LAK run on orthorhombic NaNO2 (sodium nitrite) (space group Imm2, orthorhombic), (100) facet, 8.9 Å thick film (remark: doubtful: it includes the strain energy of another functional's geometry) finished: surface formation energy = 0.32 J/m²
DFT (PBE) run on monoclinic ordered Sn0.1Ge0.9 (space group Cm, monoclinic), P incorporated on the Ge sublattice (PGe) (site 8 of 9), site fraction 1/27 finished: DOS within ~0.4 eV of EF = 0.147 states/eV per atom
DFT (PBE) run on rhombohedral SnSi4C3Ge2(11-20) (space group R3m, rhombohedral), 3.5 Å thick film finished: E_vac − E_CBM = 4.04 eV
MACE-MPA-0 (machine-learned potential) run on Li2TiSiO5 (space group P4/nmm), Zr substituting for Ti, 1 in 4 finished: ΔE_sub = -0.26 eV
DFT (PBEsol) run on NaN3 (space group C2/m) finished: direction-averaged optical dielectric constant = 2.373, long-wavelength index of refraction (isotropic average) = 1.540 [lab value: NaN3 (R-3m): electronic permittivity = 2.2, refractive index = 1.38 (in the basal plane)]
DFT-LDA run on tetragonal TiCu(110) (space group P4/mmm, tetragonal), 7.4 Å thick film finished: DOS within ~0.2 eV of EF = 1.521 states/eV per atom
rSCAN run on CuAl3 (space group P-3m1), (10-10) surface, 9.7 Å film finished: electron work function = 4.15 eV
PBE+D3(BJ) run on monoclinic BiSbBr6 (space group C2, monoclinic), 2D sheet, 1-layer slab finished: E_vac − E_VBM = 6.76 eV
HSE03 run on LiOH (lithium hydroxide), neutral vacancy on the O sublattice (VO) in a sheet, simulation box of 24 atoms (remark: doubtful) finished: E_vac − E_CBM = 1.57 eV
DFT (PBE) run on rhombohedral MnS (manganese sulfide) (space group R-3m, rhombohedral), Sb incorporated on the Mn sublattice (SbMn), site fraction 1/14 finished: ΔE_sub = 2.20 eV
DFT (PBEsol) run on AlN, (001) film, about 10 Å thick finished: E_vac − E_CBM = 1.46 eV
r2SCAN meta-GGA run on CdBiS2Br (space group C2/m) finished: mean atomic volume = 25.4 Å³ per atom [lab value: volume = 24.94 Å³/atom (293 K, diffraction)]
r²SCAN+D3(BJ) run on rhombohedral InGaSeTe (space group R3m, rhombohedral), 2D sheet, 2 layers thick finished: hole effective mass (harmonic mean over directions) = 2.590 mₑ
HSE06@PBE run on stishovite (SiO2) (space group P42/mnm), (110) surface, 11.8 Å film finished: calculated Eg (direct) = 5.944 eV [lab value: bulk SiO2 (P42/mnm): optical gap = 8.75 eV (single crystal, 290 K, optical absorption threshold)]
DFT (PBEsol) run on monoclinic ordered ZnS0.6Te0.4(100) (space group C2, monoclinic), 4.5 Å thick film finished: mean distance to the closest neighbouring atom = 2.288 Å, vertical distance between the film's topmost and bottommost nuclei = 4.154 Å, minimum distance between any two atoms = 2.180 Å
DFT (PBEsol) run on trigonal ordered Cd0.5Zn0.5S(11-20) (space group P3m1, trigonal), 5.9 Å thick film finished: E_vac − E_VBM = 6.11 eV